Calculated properties

Ba1 O4 Pb3 (P-62c) | PBEsol | ΘD (elastic) 171.1 K
C4H4O2 (P21), +2% biaxial strain in the (001) plane | HSE06+D3 | volume 10.4 Å^3/atom; vs experiment: unstrained C4H4O2 (P21): volume 10.86 Å³/atom (298 K, diffraction)
Cd2 Pb1 Te3 (P3m1) | PET-OMAD-S (machine-learned potential) | E_form -0.27 eV per atom
HfTa3Nb2Ru6 (P4mm) | HISS | volume 15.8 Å^3/atom
Ba2 Fe3 O9 Sr1 (P-3m1) | SevenNet-0 (machine-learned potential) | volume 12.8 Å^3/atom
Sn4SeS5Te2 (P1) | r²SCAN+D3(BJ) | density 5.156 g/cm^3 | mean nearest-neighbour distance 2.646 Å | unit-cell parameter a 7.298 Å | b lattice parameter 7.331 Å | c lattice constant 7.578 Å | mean bond length between the Sn site and its 6 nearest neighbours 2.686 Å
Ag1 Cd1 F1 Se1 (P4/nmm) | HSE06 | average DOS within approximately ±0.2 eV of the Fermi level 0.079 states/eV per atom
ordered PbSe0.5Te0.5 (R-3m) | HSEsol (remark: doubtful: it includes the strain energy of another functional's geometry) | configurational energy (Imma ordering taken as zero) -13.87 meV/atom
Cu2 Si2 U1 (P4/nmm) | PBEsol | average DOS within approximately ±0.2 eV of the Fermi level 1.550 states/eV per atom | electron spin polarization in an energy window around EF 78.85 % | maximum spin magnetic moment on a single atom 1.885 μB; vs experiment: Cu2 Si2 U1 (I4/mmm): ordered moment 2 μB (for U, neutron powder diffraction)
Ba6 Ni5 O15 (R32), at 3 GPa | BEEF-vdW | magnetic moment per atom 0.08 Bohr magnetons per atom
Cd2 Hg1 Mg1 S4 (I-42m), +1.6% uniaxial strain along [100] | PBE0-1/3 | theoretical Eg 3.36 eV
C1 Cr1 V1 (P-31m), on the lattice of VCrN | mBEEF | average DOS within approximately ±0.4 eV of the Fermi level 0.643 states/eV per atom
Br1 Cl5 K2 Te1 (I4mm), -2.4% uniaxial strain along [100] | GW (G0W0 from r²SCAN) | theoretical Eg (direct) 4.259 eV
8H-SiC, +5.4% shear strain between [11-20] and [1-100] | evGW0@r²SCAN | theoretical Eg (direct) 3.676 eV | 50th-percentile optical transition energy 8.609 eV; vs experiment: unstrained SiC (cubic, F-43m): smallest direct gap 6.0 eV (300 K)
Cu2 Gd1 (Imma) | vdW-DF2 | average DOS within approximately ±0.2 eV of the Fermi level 0.792 states/eV per atom | electron spin polarization in an energy window around EF -23.16 % | maximum spin magnetic moment on a single atom 6.781 μB
CsPo (Pbam), +1% biaxial strain in the (001) plane | DD-r²SCANH | theoretical Eg (direct) 1.716 eV
Cr1 Pt3 S8 (C2/m) | BEEF-vdW | average DOS within approximately ±0.4 eV of the Fermi level 0.273 states/eV per atom | electron spin polarization in an energy window around EF 28.99 % | maximum spin magnetic moment on a single atom 2.687 μB
Hf2 Pt3 S5 Se5 (P3m1) | HSE06+D3(BJ) (remark: doubtful: it includes the strain energy of another functional's geometry) | E_form -0.95 eV per atom
Br6 Cr1 Cs2 Li1 (P-3m1), spins up-up-down | r2SCAN | maximum spin magnetic moment on a single atom 2.936 μB | ΔE relative to the FM-initialised state -0.183 meV per Cr atom
Fe1 Ge2 Nb1 (Pmmn), spins 90° spiral | PBEsol | mean nearest-neighbour distance 2.541 Å
Au1 Bi1 Ni2 (F-43m) | r2SCAN | E_form 0.40 eV per atom
Ba1 O6 Sr1 Zr2 (Pmma), Pmma order with 33% unlike pairs | LDA (remark: doubtful: it includes the strain energy of another functional's geometry) | configurational energy (Imm2 ordering taken as zero) -0.425 meV/atom
Mo3 Se5 Te3 Ti1 (Cm), +1.5% biaxial strain in the (100) plane | rev-vdW-DF2 | volume 23.1 Å^3/atom
B3 C1 Ti4 (Pm-3m) | PET-OMAD-S (machine-learned potential) (remark: without LO-TO splitting) | ω_max(Γ) 622 cm-1